| crystal | symmetry | system | functional | remark | result | experimental value |
|---|---|---|---|---|---|---|
| Ag3 Co2 Cu4 In1 | Amm2 | - | HSE | doubtful: it includes the strain energy of another functional's geometry | formation enthalpy 0.06 eV atom⁻¹ | - |
| Mo1 V5 | P-3m1 | neutral Vac(Mo), 36-atom cell, V-rich | DFT-LDA | doubtful: it includes the strain energy of another functional's geometry | E_form 3.73 eV | - |
| tricobalt nitride (Co3N) | P6322 | - | PBEsol+DMFT | - | largest local d moment surviving at long times in the paramagnet 0.569 μ_B; highest instantaneous on-site magnetic moment of the d electrons 1.575 μ_B | - |
| Cd2HgSeTe2 | Cmc21 | - | r2SCAN+SOC | - | theoretical VBM–CBM gap 0.39 eV | - |
| Li2TeS3 | P21/c | (010) surface, 5.7 Å film | HSE | - | ionization energy 5.48 eV | - |
| Cu4 Ge1 S6 Si1 | P1 | - | DFT-LDA | doubtful: it includes the strain energy of another functional's geometry | formation enthalpy -0.45 eV atom⁻¹ | - |
| rutile-type tungsten dioxide | - | - | SOGGA | - | volume per atom 10.9 A^3/atom | WO2 (P21/c): volume 11.09 Å³/atom (diffraction) |
| Hf1 N6 W3 Zr2 | P3 | - | DFT-LDA | doubtful: it includes the strain energy of another functional's geometry | HfWN2–ZrWN2 mixing energy (P-6 endmembers as reference) -0.133 meV atom⁻¹ | - |
| CaMg5Se6 | C2/m | (010) surface, 17.6 Å film | HSE | - | theoretical VBM–CBM gap 1.87 eV | - |
| F6 Mn2 Sr1(010) surface | C2/m | 4.1 Å film | r²SCAN | not the ground state | electron affinity χ 2.28 eV | - |
| barium disilicide (BaSi2) | P4332 | (001) facet, 5.0 Å film | DFT-LDA | - | work function φ 3.20 eV | - |
| Mg2 Pd1 Sn2(001) surface | I41/amd | 19.6 Å film | r²SCAN | - | surface formation energy 0.75 J/m^2 | - |